First-principles data

## TiTaSiGe (Pmm2), +2% uniaxial strain along [010]
r²SCAN results
unit-cell parameter a: 3.471 Å
lattice constant b: 7.781 Å
unit-cell parameter c: 4.722 Å
ρ: 8.582 g/cm³
average nearest-neighbour interatomic distance: 2.605 Å
shortest Si–neighbor distance in the first coordination shell: 2.579 Å

## SrGa2 (P6/mmm), -3% uniaxial strain along [1-100]
r²SCAN results
unit-cell parameter a: 4.218 Å
unit-cell parameter c: 4.804 Å
ρ: 5.003 g/cm³
average nearest-neighbour interatomic distance: 2.755 Å
shortest Ga–neighbor distance in the first coordination shell: 2.434 Å
longest Ga–X distance (X = first-shell neighbor): 2.470 Å
experimental value: unstrained SrGa2 (AlB2 type, P6/mmm): a = 4.344, c = 4.732 Å

## Se (C2/m), at 3 GPa
r²SCAN results
unit-cell parameter a: 6.741 Å
lattice constant b: 3.753 Å
unit-cell parameter c: 5.181 Å
ρ: 6.006 g/cm³
average nearest-neighbour interatomic distance: 2.632 Å
shortest Se–neighbor distance in the first coordination shell: 2.611 Å
experimental value: Se (phase not stated) at ambient pressure: density = 4.79 g/cm³ (given as specific gravity)

## orthorhombic ordered SnTe0.5Se0.5 (Pmc21)
rVV10 results
unit-cell parameter a: 4.390 Å
lattice constant b: 4.735 Å
unit-cell parameter c: 12.18 Å
ρ: 5.822 g/cm³
average nearest-neighbour interatomic distance: 2.869 Å

## orthorhombic PtPdGeSi (Pmc21), -0.8% strain applied along the [001] axis
r²SCAN results
unit-cell parameter a: 3.604 Å
lattice constant b: 6.150 Å
unit-cell parameter c: 5.623 Å
ρ: 10.72 g/cm³
average nearest-neighbour interatomic distance: 2.457 Å
shortest Pt–neighbor distance in the first coordination shell: 2.481 Å

## cubic CsCr3F10 (Fm-3m)
PBE+U results
unit-cell parameter a: 11.01 Å

## perovskite-type YRh3B (Pm-3m)
r²SCAN results
unit-cell parameter a: 4.179 Å
ρ: 9.296 g/cm³
average nearest-neighbour interatomic distance: 2.262 Å
experimental value: a = 4.168 Å (powder)

## Fe3PtNi4 (P4/mmm)
GGA-PBEsol results
unit-cell parameter a: 5.060 Å
unit-cell parameter c: 3.567 Å
ρ: 10.86 g/cm³
average nearest-neighbour interatomic distance: 2.502 Å

## orthorhombic PbSi3C2Ge2 (Cmm2), -2% strain applied along the [001] axis
r²SCAN results
unit-cell parameter a: 6.379 Å
lattice constant b: 7.954 Å
unit-cell parameter c: 5.265 Å
ρ: 5.728 g/cm³
average nearest-neighbour interatomic distance: 2.104 Å
shortest Pb–neighbor distance in the first coordination shell: 2.501 Å

## YCr5Fe7 (Imm2)
GGA-PBE results
unit-cell parameter a: 4.720 Å
lattice constant b: 8.267 Å
unit-cell parameter c: 8.311 Å

## rhombohedral MnFe2Co (R-3m)
GGA-PBE results
remark: doubtful
unit-cell parameter a: 2.494 Å
unit-cell parameter c: 24.45 Å
ρ: 8.531 g/cm³
average nearest-neighbour interatomic distance: 2.489 Å
shortest Co–neighbor distance in the first coordination shell: 2.494 Å
longest Co–X distance (X = first-shell neighbor): 2.503 Å

## orthorhombic ordered Hf0.8Ti0.2C (Immm)
r²SCAN results
unit-cell parameter a: 3.241 Å
lattice constant b: 4.585 Å
unit-cell parameter c: 16.19 Å
ρ: 11.35 g/cm³
average nearest-neighbour interatomic distance: 2.273 Å
shortest Hf–neighbor distance in the first coordination shell: 2.271 Å